DFT results

Within LDA, silicon (Si) is found to have a bulk elastic modulus of 96 GPa. Experimentally, it has a bulk modulus of 98 GPa (diamond).
Sr4TeSe3 in Pm-3m was studied in PBE, where its conduction-band effective mass equals 0.39 mₑ.
H$_{4}$HfTi in P4/mmm (1/1 SL) was studied in PBEsol, where its crystal density equals 8.238 g/cm³, its nearest-neighbor distance averaged over all atoms equals 1.943 Å, its a equals 3.312 Å, its length of lattice vector c equals 4.232 Å, its mean Ti–neighbor distance (8 nearest neighbors) equals 1.931 Å and its mean Hf–neighbor distance (8 nearest neighbors) equals 2.001 Å.
Ag$_{3}$Au$_{3}$In$_{2}$ in P-6m2 was studied in PBEsol (remark: doubtful: the average over energy may be far from the value at the Fermi level itself, and can even change the other way), where its DOS within ~0.4 eV of E$_{F}$ equals 0.311 states/eV per atom.
GeO$_{4}$Si in P2$_{1}$ was studied in MS2, where its theoretical energy band gap equals 4.34 eV.
Within LDA, a sheet of magnesium chloride (MgCl$_{2}$) (bilayer, parallel stacking, Cl over Cl) is found to have a theoretical lowest direct bandgap of 5.599 eV.
A sheet of platinum diselenide (PtSe$_{2}$) (bilayer, 0° twist, Se over deeper-lying Se) was studied in LDA (remark: doubtful: the gap is so narrow that the bands may be crossed or inverted), where its theoretical lowest direct bandgap equals 0.767 eV.
A sheet of BiSbSe$_{2}$Te (double layer, interlayer rotation 180°, Se–Se eclipsed across the interface) was studied in PBE+D3(BJ), where its interlayer binding energy of the bilayer equals 0.215 J/m2.
A sheet of SSeW (bilayer, one layer rotated by 180°, S directly above W) was studied in HSE06, where its theoretical energy band gap equals 1.57 eV.
Within PBEsol+D3, a sheet of GeSSe (bilayer, one layer rotated by 180°, S directly above Se) (remark: doubtful) is found to have a work function of 5.66 eV.
fcc tin was studied in PBE, where its direction-averaged Drude plasma frequency equals 10.65 eV and its (ρλ)_avg over directions equals 6.573 10⁻¹⁶ Ω m².
Within TASK, Al$_{3}$As$_{4}$In in Amm2 is found to have a theoretical energy band gap of 2.23 eV.
Within rev-vdW-DF2, a sheet of lead selenide (PbSe) (bilayer, 180° twist, Pb above a hollow site) is found to have an a of 4.070 Å, a nearest-neighbor distance averaged over all atoms of 2.824 Å, a vertical distance between the top and bottom atoms of 5.946 Å and a center-to-center interlayer distance of 4.380 Å.
Within PBE, O$_{4}$TiW in P-42$_{1}$m (2/2 SL) is found to have a theoretical energy band gap of 0.00 eV.
Within r2SCAN, In4AlGaSb6 in P3m1 (1 + 1 superlattice) (remark: doubtful: it includes the strain energy of another functional's geometry) is found to have a ΔH$_{f}$ of -0.22 eV atom⁻¹.
A sheet of BiScSe$_{2}$Te (bilayer, parallel stacking, Te above subsurface Se) was studied in HSE06 (remark: doubtful: the step to a band edge, which was taken from another method's bands, may not hold here), where its theoretical energy band gap equals 0.34 eV.
CCrHfN in P3m1 was studied in MACE-MPA-0 (machine-learned potential) (remark: not the ground state), where its C$_{44}$ equals 57.58 GPa and its ω$_{max}$(Γ) of the simulation cell equals 463.1 cm^-1.
Bi$_{2}$LiNaTe$_{4}$ in Pmma (2/2 SL) was studied in AM05 (remark: doubtful: differences from other cells or methods may come from unequal k-meshes, smearings or other settings), where its mean atomic volume equals 31.2 Å3/atom.
Within HSE06, a sheet of MoSeTe (two layers, turned 180°, Se over Mo) (remark: doubtful) is found to have a conduction band minimum below the vacuum level of 3.33 eV.
Within EAM (force field), α-iron is found to have a mean atomic volume of 11.8 Å3/atom. In experiments on Fe (Im-3m), the volume is 11.78 Å³/atom (diffraction).
Within PBE, δ-NbNi$_{3}$ is found to have an a of 4.253 Å, a lattice parameter b of 5.112 Å, a length of lattice vector c of 4.551 Å, a crystal density of 9.027 g/cm³, a nearest-neighbor distance averaged over all atoms of 2.533 Å and a mean Nb–neighbor distance (12 nearest neighbors) of 2.607 Å. As measured, it has a = 4.25, b = 5.11, c = 4.54 Å (diffraction, on the paper's own axes).
GeS$_{3}$SeSn in P3m1 (2/2 SL) was studied in r2SCAN+D3(BJ) (remark: doubtful: it includes the strain energy of another functional's geometry), where its ΔH$_{f}$ equals -0.38 eV atom⁻¹.
Within r2SCAN, SSe$_{5}$Zn$_{6}$ in Cm is found to have a mean Zn–neighbor distance (4 nearest neighbors) of 2.433 Å.
Within LAK, AlGaSb$_{2}$ in R3m (remark: doubtful: it includes the strain energy of another functional's geometry) is found to have a ΔH$_{f}$ of -0.27 eV atom⁻¹.
Within PBEsol, potassium tetrafluoroaluminate (KAlF$_{4}$) in I-4m2 is found to have a ΔH$_{f}$ of -3.21 eV atom⁻¹.
CsHfLaO$_{6}$Zr in Cm (1/1 SL) was studied in PBE (remark: doubtful), where its conduction-band effective mass equals 0.80 mₑ.
MgInNb6 in P-4m2 (2 + 2 superlattice) was studied in PBEsol, where its crystal density equals 8.058 g/cm³, its nearest-neighbor distance averaged over all atoms equals 2.660 Å, its a equals 5.254 Å, its length of lattice vector c equals 10.40 Å, its mean Mg–neighbor distance (12 nearest neighbors) equals 2.915 Å and its mean In–neighbor distance (12 nearest neighbors) equals 2.939 Å.
Within PBE+D3, a sheet of bismuth sulfide (Bi$_{2}$S$_{3}$) (bilayer, parallel stacking, S over S) is found to have a theoretical energy band gap of 0.94 eV.
A sheet of indium monotelluride (InTe) was studied in PBE+D3, where its conduction band minimum below the vacuum level equals 3.87 eV.
Within PBE, HfNTi in P-42$_{1}$m (2/2 SL) is found to have a DOS within ~0.4 eV of E$_{F}$ of 0.484 states/eV per atom.
Au$_{2}$CuIn$_{3}$PdSn in Pm (2/2 SL) was studied in PBEsol (remark: doubtful: it includes the strain energy of another functional's geometry), where its ΔH$_{f}$ equals -0.21 eV atom⁻¹.
CCdSeTi in Pmm2 was studied in PBE, where its mean atomic volume equals 20.1 Å3/atom.